Simulation summary

When ZnBr2 (I41/acd) is measured, the volume is 29.42 Å³/atom (diffraction).
Q: What does PET-MAD-S 1.6+D3(BJ) (machine-learned potential) give for ZnBr2 (P-3m1, no. 164)?
A: The volume is 25.0 Å³ per atom.